First-principles data

Q: What does MACE-MPA-0 (machine-learned potential) give for TlGaTe2 (space group I4/mcm) (-4.5% uniaxial strain along [001])?
A: The cell volume per atom is 31.9 Å³/atom.
Experimentally, unstrained TlGaTe2 (I4/mcm) has a volume of 30.48 Å³/atom (diffraction).

Task: estimate the optB86b-vdW result for Ta2O5 (space group C2/m) (-1% biaxial strain in the (100) plane).
Answer: computed E$_g$^dir 3.328 eV
In the lab, unstrained Ta2O5 (Amm2) shows a band gap of 4.0 eV (powder, diffuse reflectance).

Q: What does PBEsol+D3(BJ) give for Ga4Te2SeS (space group P3m1) (+1.2% biaxial strain in the (0001) plane)?
A: The strain energy is 1.937 meV atom⁻¹ and the average in-plane stress (tensile positive) is 1.099 GPa.

Task: estimate the r2SCAN meta-GGA result for ordered Hf$_{0.5}$Zr$_{0.5}$GeO$_4$ (space group P422, tetragonal).
Answer: computed E$_g$^dir 4.300 eV

Task: estimate the PBE0 result for NaCl-type strontium selenide (+2.4% uniaxial strain along [001], other dimensions held).
Answer: computed VBM–CBM gap 4.18 eV
As measured, unstrained SrSe (NaCl structure, Fm-3m) has a band gap of 3.81 eV (2 K, indirect, X-Gamma).

Q: What does PBE+D3(BJ) give for SnTiTe$_4$ (space group P2/m, monoclinic) (remark: without LO-TO splitting)?
A: The highest phonon wavenumber at q = 0 (without LO–TO splitting) is 247 cm-1.

Q: What does DFT (PBE) give for ordered Ta$_{0.5}$Nb$_{0.5}$W (space group P2/m, monoclinic)?
A: The average DOS within approximately ±0.4 eV of the Fermi level is 0.691 states/eV per atom.

Q: What does SevenNet-l3i5 (machine-learned potential) give for AlGa$_2$LuO$_6$ (space group Cm, monoclinic) (remark: without LO-TO splitting)?
A: The highest phonon wavenumber at q = 0 (without LO–TO splitting) is 768 cm-1.

Task: estimate the PBE+U result for FeLiCO$_4$ (space group Pnma, orthorhombic).
Answer: formation energy -1.92 eV atom⁻¹

Q: What does SevenNet-0 (machine-learned potential) give for GaBP$_2$ (space group P3m1, trigonal) (-1% biaxial strain in the (0001) plane)?
A: The strain energy is 1.729 meV atom⁻¹ and the average in-plane stress (tensile positive) is -1.774 GPa.

Q: What does PBE0@PBE give for ordered Ga$_{0.5}$Al$_{0.5}$N (space group Pna2$_1$, orthorhombic)?
A: The computed E$_g$^dir is 5.061 eV.

Task: estimate the DFT (PBE) result for Mg$_4$As$_2$O$_9$ (space group P-3c1, trigonal) (-2.4% biaxial strain in the (0001) plane).
Answer: conduction-band effective mass 0.40 m_0

Task: estimate the MACE-MPA-0 (machine-learned potential) result for magnesium tin nitride (space group P3m1, trigonal) (-1.6% biaxial strain in the (11-20) plane).
Answer: strain energy 4.334 meV atom⁻¹ and average in-plane stress (tensile positive) -2.964 GPa

Task: estimate the r2SCAN meta-GGA result for NiTiGe$_2$Si$_2$ (space group F222, orthorhombic).
Answer: average DOS within approximately ±0.2 eV of the Fermi level 0.566 states/eV per atom

Q: What does DFT (PBEsol) give for ordered Mg$_{0.5}$Zn$_{0.5}$O (space group R-3m, rhombohedral) (-2% uniaxial strain along [0001])?
A: The strain energy is 3.336 meV atom⁻¹ and the uniaxial normal stress (compression negative) is -5.379 GPa.

Task: estimate the DFT (PBE) result for SnInAg (space group Cm, monoclinic).
Answer: shortest bond length from Ag to its first coordination sphere 3.087 Å and maximum distance from Ag to its first-shell neighbors 3.128 Å

Q: What does DFT (PBEsol) give for Pb$_2$KSbF$_2$ (space group P-6m2, hexagonal) (at 2 GPa)?
A: The average DOS within approximately ±0.2 eV of the Fermi level is 0.124 states/eV per atom.

Q: What does DFT (PBE) give for CuAu-ordered InGaP2 (space group P-4m2) (remark: doubtful)?
A: The average ε$_∞$ is 11.66.

Q: What does DFT-LDA give for B2 FeCo (space group Pm-3m, cubic) (at 3 GPa)?
A: The average DOS within approximately ±0.2 eV of the Fermi level is 0.899 states/eV per atom, the spin polarization near E$_F$ is -68.52 % and the maximum site-projected spin moment is 2.516 Bohr magnetons.
Experiment gives Fe0.5Co0.5 (B2, Pm-3m) at ambient pressure an ordered moment of 3 μB (for Fe, ordered alloy, approximate value, polarised neutron diffraction).

Q: What does DFT (PBE) give for KCsO (space group F-43m, cubic) (+1.6% biaxial strain in the (111) plane)?
A: The strain energy is -0.494 meV atom⁻¹ and the average in-plane stress (tensile positive) is -0.129 GPa.

Q: What does DFT (PBEsol) give for calcite-type indium borate (-1% biaxial strain in the (0001) plane)?
A: The lattice parameter a is 4.808 Å, the length of lattice vector c is 15.64 Å, the ρ$_{calc}$ is 5.526 g/cc, the mean nearest-neighbour (NN) spacing is 1.536 Å, the shortest bond length from B to its first coordination sphere is 1.379 Å and the maximum distance from B to its first-shell neighbors is 1.379 Å.
Experimentally, unstrained InBO3 (R-3c) has a = 4.822, c = 15.438 Å (296 K, diffraction).

Task: estimate the DFT (PBEsol) result for AuInSn (space group F-43m).
Answer: cell volume per atom 24.0 Å³/atom

Q: What does SevenNet-0+D3(BJ) (machine-learned potential) give for GeSi5N8 (space group Pm)?
A: The cell volume per atom is 10.8 Å³/atom.

Task: estimate the SevenNet-0 (machine-learned potential) result for Al$_3$Cu$_2$ (space group P-3m1, trigonal).
Answer: cell volume per atom 14.9 Å³/atom

Q: What does SevenNet-l3i5 (machine-learned potential) give for InCu$_2$ScO$_4$ (space group P-3m1, trigonal)?
A: The formation energy is -1.76 eV atom⁻¹.

Task: estimate the PET-OMat-S (machine-learned potential) result for δ3-molybdenum mononitride.
Answer: cell volume per atom 10.1 Å³/atom
Experimentally, MoN (P63mc) has a volume of 10.01 Å³/atom (diffraction).

Task: estimate the PBE+U result for warwickite Fe$_2$BO$_4$ (space group Pnma, orthorhombic).
Answer: formation energy -2.08 eV atom⁻¹

Q: What does r2SCAN meta-GGA give for face-centered cubic cobalt?
A: The cell volume per atom is 10.8 Å³/atom.
In experiments on it, the volume is 11.13 Å³/atom (291 K, diffraction).

Q: What does SevenNet-l3i5 (machine-learned potential) give for Co$_2$RhIr (space group P3m1, trigonal)?
A: The shear modulus (VRH average) is 101.0 GPa, the Hill Young's modulus E$_H$ is 269.8 GPa, the elastic stiffness coefficient c$_{11}$ is 401.1 GPa, the elastic stiffness coefficient c$_{12}$ is 224.7 GPa, the elastic stiffness coefficient c$_{13}$ is 185.7 GPa and the elastic stiffness coefficient c$_{33}$ is 480.2 GPa.

Task: estimate the Tersoff (force field) result for ordered Ge$_{0.25}$Si$_{0.75}$ (space group P2/m, monoclinic) (+0.8% biaxial strain in the (001) plane).
Answer: lowest optical phonon frequency at Γ (imaginary shown as negative) 131.6 cm-1

Task: estimate the PET-OMat-S (machine-learned potential) result for Nb$_6$HfN$_7$ (space group R-3m, rhombohedral).
Answer: cell volume per atom 11.2 Å³/atom

Task: estimate the DFT-LDA result for Ni$_2$Pt (space group P-3m1, trigonal).
Answer: average DOS within approximately ±0.2 eV of the Fermi level 1.650 states/eV per atom, ⟨v$_F$⟩ 2.790 10⁵ m/s, spin polarization near E$_F$ -72.15 % and maximum site-projected spin moment 0.726 Bohr magnetons